First-principles data

1. SrCaAgP (space group F-43m): PET-OMAD-S (machine-learned potential) aggregate compressional wave velocity V$_{P}$ 4.186 km s⁻¹, aggregate shear-wave velocity V$_{S}$ 2.380 km s⁻¹, Debye characteristic temperature from elastic data 273.7 K
2. Mg$_{2}$NH (space group No. 166): HSE06 calculated direct band gap 3.018 eV
3. Al$_{2}$Cu$_{2}$Pd$_{2}$TiHf (space group No. 115): WC average DOS within approximately ±0.2 eV of the Fermi level 0.465 states/eV per atom
4. SnSc$_{2}$ZnN$_{4}$ (space group No. 82): r²SCAN0+SOC V/N 13.8 A^3/atom
5. In$_{2}$ScLaO$_{6}$ (space group No. 148): r2SCAN average electron effective mass 0.42 m0
6. RhW$_{4}$ (space group No. 139): PBEsol+DMFT maximum long-time d-shell magnetic moment in the paramagnetic phase 0.189 Bohr magnetons, largest unscreened (instantaneous) d-shell local moment 1.287 Bohr magnetons, quasiparticle mass enhancement 1.073
7. Cd$_{2}$CaRb$_{2}$O$_{4}$ (space group No. 12): LDA V/N 17.4 A^3/atom
8. CuGe$_{2}$P$_{3}$ (space group No. 44): PBEsol formation energy -0.11 eV atom⁻¹
9. alpha-Si$_{3}$N$_{4}$, +4.5% shear strain between [0001] and [11-20]: HSE06 calculated direct band gap 6.079 eV; vs lab value: unstrained Si3N4 (P31c): optical gap 5.6 eV (powder, diffuse reflectance edge)
10. SnRbP (space group No. 160): r2SCAN theoretical density 4.109 g/cm^3, average nearest-neighbor distance 2.904 Å, length of lattice vector a 4.014 Å, c lattice constant 20.43 Å, average P-site bond length (3 nearest neighbors) 2.641 Å
11. Cu$_{2}$NaPSe$_{4}$ (space group No. 121): PBEsol average electron effective mass 0.14 m0
12. Zr3Nb2WN6 (space group P3m1): MACE-MPA-0 (machine-learned potential) (remark: without LO-TO splitting) highest Γ-point phonon frequency 600 cm-1
13. HgAg$_{2}$SiS$_{2}$Se$_{2}$ (space group No. 42): HISS+SOC calculated energy band gap 1.57 eV
14. TlSe-type GaInTe$_{2}$, -2% biaxial strain in the (110) plane: r2SCAN (remark: doubtful: differences from other cells or methods may come from unequal k-meshes, smearings or other settings) lowest zone-center optical phonon frequency (negative if imaginary) -35.51 cm-1
15. M-type TaYO$_{4}$, +2% uniaxial strain along [100]: HSE06 maximum first-shell bond length around oxygen 1.928 Å, mean lateral strain ε$_{lat}$ -0.630 %
16. Ga$_{2}$In$_{5}$P$_{5}$As$_{2}$ (space group No. 160), at 1 GPa: HSE06 lowest zone-center optical phonon frequency (negative if imaginary) 31.61 cm-1